DFT results

Crystal  Symmetry  Case  Method  Remark  Result  lab value
Tb3Co8Sn4  P63mc  -  GGA-PBE  -  heat of formation -0.30 eV/atom  -
SbP2  P2_1/m, No. 11  -  DFT-LDA  -  heat of formation 0.18 eV/atom  -
Ga2Zn2Ca  P4/nmm, No. 129  -  GGA-PBEsol  -  average DOS within approximately ±0.2 eV of the Fermi level 0.325 states/eV per atom  -
CaMnSiO4  Pnma  -  PBE+U  -  heat of formation -3.06 eV/atom  -
C40 chromium disilicide  -  pressure: 4.5 GPa  GGA-PBEsol  -  volume per atom 11.4 Å3/atom  CrSi2 (P6422) at ambient pressure: volume = 12.02 Å³/atom (diffraction)
Na2O  Fm-3m  -  PET-OMat-S+D3(BJ) (machine-learned potential)  -  volume per atom 13.8 Å3/atom  volume = 14.25 Å³/atom (diffraction)
CoNiSi2Bi2  R3m, No. 160  -  MACE-MPA-0 (machine-learned potential)  -  volume per atom 18.6 Å3/atom  -
titanium mononitride  -  -1.5% uniaxial deformation along [001]  MEAM (force field)  -  energy difference ΔE with respect to the unstrained lattice 4.293 meV atom⁻¹; stress along the uniaxial loading direction (positive for tension) -9.838 GPa  -
CsCl-type PtSc  -  -  GGA-PBE  -  speed of sound (longitudinal, polycrystalline) 4.190 km s⁻¹; transverse elastic wave velocity in the polycrystal 1.988 km s⁻¹; Debye temperature ΘD from the average sound velocity 253.9 K  Debye temperature = 227 K (CsCl type, calorimetric, extrapolated to 0 K)
Co8Ta3Ti  P3m1, No. 156  +0.75% uniaxial deformation along [0001]  DFT-LDA  -  calculated bandgap energy 0.00 eV  -
Mo3TaS6Se2  Pm, No. 6  (001) in-plane biaxial strain of -1%  GFN1-xTB (tight binding)  -  average DOS within approximately ±0.4 eV of the Fermi level 0.272 states/eV per atom; energy difference ΔE with respect to the unstrained lattice 2.073 meV atom⁻¹; average of the two in-plane principal stresses (tension taken as positive) -1.848 GPa  -
TiMg2SiO6  R3, No. 146  pressure: 3 GPa  GGA-PBE  without LO-TO splitting  highest Γ-point phonon frequency 716 1/cm  -
R8 germanium  R-3, No. 148  pressure: 2.5 GPa  DFT-LDA  -  average DOS within approximately ±0.2 eV of the Fermi level 0.105 states/eV per atom  -
PtNi3Pb4  R3m  -  MACE-MPA-0 (machine-learned potential)  -  heat of formation 0.12 eV/atom  -
Ba2BiTaO6  C2/m  -  MACE-MPA-0+D3(BJ) (machine-learned potential)  -  volume per atom 16.0 Å3/atom  -
PbY3C  Pm-3m, No. 221  -  GGA-PBEsol  -  bulk modulus B 85 GPa  -